At the mBJ level, a neutral vacant Al site (6-fold site) in InGaAl2O6 (Cm) (30-atom supercell) (remark: doubtful) shows a calculated widest band gap in the vicinity of the Fermi level of 1.867 eV.

At the HSE06@PBE level, a neutral Si-on-Ge antisite (site 2 of 2) in GeSi4 (R3m) (40-atom cell) shows a calculated widest band gap in the vicinity of the Fermi level of 1.117 eV and a calculated energy separation between the highest filled and lowest empty states of 1.117 eV. Experimentally, Si0.8Ge0.2 (alloy, amorphous) has an optical gap of 1.62 eV (film, hydrogenated (a-Si1-xGex:H), glow discharge).

At the LDA level, a substitutional Zn impurity at the Al site (site 3 of 6) in ordered AlP0.5As0.5 (P3m1) (sublattice concentration 1/24) (remark: doubtful: the moment doesn't fit the electron count, so bands are partly filled on this k-mesh) shows a calculated widest band gap in the vicinity of the Fermi level of 1.294 eV and a calculated energy separation between the highest filled and lowest empty states of 0.000 eV.

At the PBE+D3(BJ) level, a substitutional Sb impurity at the Mo site in ordered W0.5Mo0.5S2 (P-3m1) (sublattice concentration 1/8) shows a calculated widest band gap in the vicinity of the Fermi level of 0.287 eV and a calculated energy separation between the highest filled and lowest empty states of 0.000 eV. Experimentally, undoped W0.5Mo0.5S2 (alloy, P63/mmc) has a band gap of 1.4 eV (photoluminescence at ambient conditions).

According to PBEsol, a substitutional Sb impurity at the Mg site (next to 1 S and 3 Se) in Mg3SSeTe (P3m1) (sublattice concentration 1/12) has a calculated widest band gap in the vicinity of the Fermi level of 0.295 eV.

At the r2SCAN level, a substitutional Zn impurity at the Li site in chalcopyrite lithium gallium selenide (sublattice concentration 1/8) shows a calculated widest band gap in the vicinity of the Fermi level of 2.231 eV and a calculated energy separation between the highest filled and lowest empty states of 0.000 eV. Experimentally, undoped LiGaSe2 (I-42d) has a band gap of 3.4 eV (powder, optical band gap).

At the r2SCAN level, Mg substituting for Na in Na2Zn2S3 (P21/c) (1 in 8) shows a calculated widest band gap in the vicinity of the Fermi level of 2.497 eV and a calculated energy separation between the highest filled and lowest empty states of 0.000 eV. As measured, undoped Na2Zn2S3 (C2/c) has a band gap of 3.6 eV (powder, diffuse reflectance).

At the rev-vdW-DF2 level, a substitutional P impurity at the S site (site 3 of 3) in ordered MoS1.5Se0.5 (Pmn2_1) (P doping level: 8.33%) shows a calculated widest band gap in the vicinity of the Fermi level of 0.405 eV and a calculated energy separation between the highest filled and lowest empty states of 0.000 eV. In the lab, MoS1.5Se0.5 (alloy, P63/mmc) shows an optical gap of 1.79 eV (1 layer, photoluminescence).

At the HSE06@PBE level, a substitutional O impurity at the F site in silver tetrafluoroaurate (AgAuF4) (I4/mcm) (O doping level: 6.25%) shows a calculated widest band gap in the vicinity of the Fermi level of 1.479 eV, a calculated energy separation between the highest filled and lowest empty states of 1.479 eV, a total spin magnetic moment of the cell of 1 μ_B and a max. atomic spin moment m_s of 0.217 μ_B.

At the PBE0@PBE level, S substituting for Cl in LiCl (Immm) (under +1.6% of biaxial strain in the (110) plane, 1 in 16) shows a calculated widest band gap in the vicinity of the Fermi level of 4.930 eV, a calculated energy separation between the highest filled and lowest empty states of 2.388 eV, a total spin magnetic moment of the cell of 1 μ_B and a max. atomic spin moment m_s of 0.406 μ_B. Experimentally, undoped LiCl (Fm-3m) has a band gap of 9.33 eV.

At the PBE level, a substitutional F impurity at the O site (next to 4 Be) in Be3ZnO4 (Amm2) (sublattice concentration 1/16) shows a calculated widest band gap in the vicinity of the Fermi level of 2.854 eV and a calculated energy separation between the highest filled and lowest empty states of 0.000 eV.

At the HSEsol level, a neutral vacant Zn site in BeZnO2 (P3m1) (36-atom supercell) shows a calculated widest band gap in the vicinity of the Fermi level of 2.995 eV, a calculated energy separation between the highest filled and lowest empty states of 0.431 eV, a total spin magnetic moment of the cell of 2 μ_B and a max. atomic spin moment m_s of 0.473 μ_B.

According to r2SCAN, TiSn3S7Se (Cm) has a calculated widest band gap in the vicinity of the Fermi level of 0.695 eV and a calculated energy separation between the highest filled and lowest empty states of 0.695 eV.

At the LDA level, a neutral vacant N site (site 6 of 6) in GaAl5N6 (Cm) (36-atom supercell) shows a calculated widest band gap in the vicinity of the Fermi level of 2.505 eV and a calculated energy separation between the highest filled and lowest empty states of 0.000 eV.

According to HSE06@PBE, Ge substituting for Si in Na2CdSiO4 (C2221) (1 in 4) has a calculated widest band gap in the vicinity of the Fermi level of 3.982 eV and a calculated energy separation between the highest filled and lowest empty states of 3.982 eV.

According to PBE0@PBE, Cd8S4Se3Te (Pm) has a calculated widest band gap in the vicinity of the Fermi level of 1.609 eV and a calculated energy separation between the highest filled and lowest empty states of 1.609 eV.

According to PBE, ordered In0.25Ga0.75P (R3m) has a calculated widest band gap in the vicinity of the Fermi level of 0.877 eV and a calculated energy separation between the highest filled and lowest empty states of 0.877 eV.

At the PBE level, a substitutional Sc impurity at the Al site (site 3 of 4) in InGaAl4N6 (P3m1) (sublattice concentration 1/16) shows a calculated widest band gap in the vicinity of the Fermi level of 1.361 eV and a calculated energy separation between the highest filled and lowest empty states of 1.361 eV.

At the HSE06 level, a substitutional Cu impurity at the Cd site in cadmium aluminate (CdAl2O4) (I4_1/amd) (sublattice concentration 1/4) shows a calculated widest band gap in the vicinity of the Fermi level of 2.744 eV, a calculated energy separation between the highest filled and lowest empty states of 0.000 eV, a total spin magnetic moment of the cell of 1 μ_B and a max. atomic spin moment m_s of 0.635 μ_B.

According to PBE0@PBE, As substituting for O (next to 3 Si) in SnSi3O8 (Cmmm) (1 in 32) (remark: doubtful) has a calculated widest band gap in the vicinity of the Fermi level of 2.725 eV.

According to HSEsol, a neutral vacant Na site in sodium manganese dioxide (NaMnO2) (P-1) (32-atom supercell) has a calculated widest band gap in the vicinity of the Fermi level of 1.538 eV, a calculated energy separation between the highest filled and lowest empty states of 0.847 eV, a total spin magnetic moment of the cell of 1 μ_B and a max. atomic spin moment m_s of 3.714 μ_B.

At the rev-vdW-DF2 level, a substitutional As impurity at the Te site in In3GaTeSe3 (P3m1) (sublattice concentration 1/4) shows a calculated widest band gap in the vicinity of the Fermi level of 0.235 eV and a calculated energy separation between the highest filled and lowest empty states of 0.000 eV.

At the r2SCAN level, a neutral Se antisite on the S site (site 2 of 2) in W3MoS2Se6 (Cm) (24-atom supercell) shows a calculated widest band gap in the vicinity of the Fermi level of 1.002 eV and a calculated energy separation between the highest filled and lowest empty states of 1.002 eV.

According to HSE06@PBE, a neutral Ge-on-Si antisite in Ge3Si3N8 (P-6) (28-atom cell) has a calculated widest band gap in the vicinity of the Fermi level of 4.729 eV and a calculated energy separation between the highest filled and lowest empty states of 4.729 eV.

According to HSE06, In3GaAl2N6 (P1) has a calculated widest band gap in the vicinity of the Fermi level of 2.077 eV and a calculated energy separation between the highest filled and lowest empty states of 2.077 eV.

At the HSEsol level, CsI3 (Pnma) (remark: doubtful) shows a calculated widest band gap in the vicinity of the Fermi level of 2.716 eV. In the lab, CsI3 (Pnma) shows a band gap of 1.79 eV (single crystal).

At the HSE06@PBE level, a neutral Al vacancy in Ga3AlN4 (P-43m) (32-atom cell) shows a calculated widest band gap in the vicinity of the Fermi level of 1.761 eV, a calculated energy separation between the highest filled and lowest empty states of 1.021 eV, a total spin magnetic moment of the cell of 3 μ_B and a max. atomic spin moment m_s of 0.227 μ_B. When Al0.25Ga0.75N (alloy, amorphous) is measured, the optical gap is 4.1 eV (film, from transmission cutoff near 300 nm, UV-visible transmission).

According to RPBE, a neutral Sc antisite on the Ga site (site 1 of 2) in ScGa2Al3N6 (Cm) (36-atom supercell) has a calculated widest band gap in the vicinity of the Fermi level of 3.497 eV and a calculated energy separation between the highest filled and lowest empty states of 3.497 eV.

At the PBE0 level, ordered Zn0.75Cd0.25As2 (C222) shows a calculated widest band gap in the vicinity of the Fermi level of 1.670 eV and a calculated energy separation between the highest filled and lowest empty states of 1.670 eV.

At the r2SCAN level, V substituting for Ge in SrTiGeO5 (P21/c) (1 in 4) shows a calculated widest band gap in the vicinity of the Fermi level of 2.941 eV and a calculated energy separation between the highest filled and lowest empty states of 0.237 eV.

At the rSCAN level, a substitutional Cl impurity at the O site in barium tungstate (BaWO4) (C2/c) (sublattice concentration 1/16) shows a calculated widest band gap in the vicinity of the Fermi level of 2.867 eV and a calculated energy separation between the highest filled and lowest empty states of 1.303 eV.

At the PW91 level, a neutral vacant O site (site 2 of 6) in MgZn5O6 (P3m1) (36-atom supercell) shows a calculated widest band gap in the vicinity of the Fermi level of 1.359 eV and a calculated energy separation between the highest filled and lowest empty states of 1.359 eV.